compound; space group; case; functional; remark; result; lab value
LaCo2In2B; P4/mmm; -; HSE06; -; "density of states N(E) averaged over approximately EF ± 0.2 eV 0.328 states/eV per atom; spin polarisation of the electronic states near the Fermi level -2.98 %; maximum local spin moment 1.661 Bohr magnetons"; -
ordered Cd0.6Hg0.4S; R3m; -2% [0001] uniaxial strain; PBEsol; -; volume 24.8 Å³/atom; -
Hf3Ru2Au; P4/mmm; -; WC; doubtful: it includes the strain energy of another functional's geometry; enthalpy of formation -0.66 eV per atom; -
CaBi2S3O; Cm; -; SevenNet-0 (machine-learned potential); -; E_mix (ref. CaBi2O4 and CaBi2S4, both C2/m) 66.97 meV per atom; -
4H-Ag; P63/mmc; +2% equibiaxial strain in (0001); LDA; without LO-TO splitting; highest-frequency Γ mode without LO–TO splitting 193 cm-1; -
HfPb2GeO8; Cmm2; -; PBEsol; -; volume 12.4 Å³/atom; -
Hf3ZrCN3; Pm-3m; +0.8% equibiaxial strain in (110); PET-OMat-S (machine-learned potential); -; lowest optical phonon frequency at Γ (imaginary shown as negative) 142.7 cm-1; -
Pb6Se3TeS2; C2/m; -; HSE06; -; ⟨dNN⟩ (Pb site, 6-fold coordination) 3.085 Å; -
MgSiSb2; I-42d; -; LDA; -; enthalpy of formation -0.01 eV per atom; -
Mg2CdZnSe4; Pmm2; -; r²SCAN; -; electron band mass 0.17 m₀; -
LiCaTeI; R3m; -; PET-OMat-S+D3(BJ) (machine-learned potential); without LO-TO splitting; highest-frequency Γ mode without LO–TO splitting 342 cm-1; -
fluorite-type CoSi2; -; -; r²SCAN; -; "lattice parameter a 5.315 Å; calculated density 5.092 g cm⁻³; mean nearest-neighbour distance 2.301 Å; shortest Co–X distance (X in the first shell) 2.301 Å; distance from Co to its farthest first-shell neighbor 2.301 Å"; a = 5.35 Å (C1), density = 4.9 g/cm³ (300 K)
BeZn3S3Se; R3m; -; PBEsol; doubtful; "directionally averaged lattice thermal conductivity κL at 300 K 16.53 W/mK; lattice thermal conductivity perpendicular to the c axis at 300 K 16.05 W/mK; mean phonon thermal conductivity κph at 300 K, excluding phonon-isotope scattering 17.47 W/mK"; -
Ca2ZnCd3Ga2Al2; C2; -; LDA; doubtful: it includes the strain energy of another functional's geometry; enthalpy of formation -0.30 eV per atom; -
MgRuGa; Cmcm; -; PBEsol; -; electron-phonon resistivity at 300 K 32.3 μΩ cm; -
hexagonal InGaO3; P63/mmc; sheared by +0.75% between the [0001] and [11-20] axes; r²SCAN; without LO-TO splitting; highest-frequency Γ mode without LO–TO splitting 674 cm-1; -
BaMgAg; P4/nmm; -; PBEsol; doubtful: the average over energy may be far from the value at the Fermi level itself, and can even change the other way; density of states N(E) averaged over approximately EF ± 0.2 eV 0.825 states/eV per atom; -
AlB2PAs2; Imm2; at 5 GPa; r²SCAN; without LO-TO splitting; highest-frequency Γ mode without LO–TO splitting 740 cm-1; -
ordered In0.625Ga0.375Sb; I-4m2; -; PBEsol; -; bulk modulus B 45 GPa; -
PbCd2Se3; Imm2; -; PBEsol; -; "mean clamped-ion dielectric constant 7.669; long-wavelength refractive index n∞ averaged over polarisation directions 2.769"; -
Ni3Sb; P63/mmc; -; PBEsol+SOC; -; volume 12.5 Å³/atom; Ni3Sb (Pmmn): volume = 13.02 Å³/atom (diffraction)
Ta3N5; Cmcm; -; HISS+SOC; -; calculated Eg (direct) 3.063 eV; -
GaAl2B2As5; Imm2; -; PBEsol; -; calculated band gap 0.26 eV; -
SrZrO3; Pnma; sheared by +2.25% between the [010] and [100] axes; PBEsol; -; low-frequency dielectric constant 37.7; unstrained SrZrO3 (Pnma): static permittivity = 30 (ceramic, at 11 GHz)
Sr4O2IBr3; Cm; -; r²SCAN; -; electron band mass 0.35 m₀; -
YCuTe2; P3m1; -; LDA; -; calculated Eg (direct) 1.252 eV; -
Nb2W2C3; Imm2; -; PBEsol; -; "density of states N(E) averaged over approximately EF ± 0.2 eV 0.436 states/eV per atom; G_VRH 187.4 GPa; isotropic Young's modulus in the Voigt–Reuss–Hill (VRH) scheme 468.5 GPa; νH 0.250; polycrystalline P-wave velocity 6.863 km/s; transverse acoustic velocity vT in polycrystalline form 3.962 km/s"; -
TaWV2C4; P3m1; -; SOGGA; -; volume 9.9 Å³/atom; -
YBiV2O8; I-4m2; -; AM05; -; enthalpy of formation -2.52 eV per atom; -
YGaSe3; R3m; -; r²SCAN+D3(BJ); -; volume 26.3 Å³/atom; -
ScGaAl2N4; Cmmm; +1.5% uniaxial strain along [100], other dimensions held; r²SCAN; -; "strain energy per atom 3.222 meV per atom; uniaxial stress (+ tensile, − compressive) 7.212 GPa"; -
YBi2O4Br; P4/mmm; -; rev-vdW-DF2; -; volume 17.4 Å³/atom; volume = 17.10 Å³/atom (diffraction)